PBE predicts that MgMnGe (magnesium manganese germanide) in P4/nmm has an electronic DOS in a window of about ±0.2 eV centered on the Fermi energy of 0.565 states/eV per atom, a spin polarization P close to the Fermi level of -26.99 % and a maximum atom-resolved spin moment of 2.136 μB. In the lab, it shows an ordered moment of 2.9 μB (powder, for Mn, 2 K, neutron diffraction).

PBE0 predicts that the neutral V_In defect (site 1 of 2) in InGaN2 (indium gallium nitride) in P3m1 (under +2.4% of biaxial strain in the (0001) plane (on the ordered crystal's own axes), 32-atom cell) has a theoretical largest gap near EF of 1.830 eV, a theoretical HOMO-LUMO energy gap ΔEHL of 1.830 eV, a total spin magnetic moment of the cell of 3 μB and a maximum atom-resolved spin moment of 0.578 μB. In experiments on In0.5Ga0.5N (alloy, wurtzite, P63mc), the band gap is 1.75 eV (film, 295 K, optical absorption).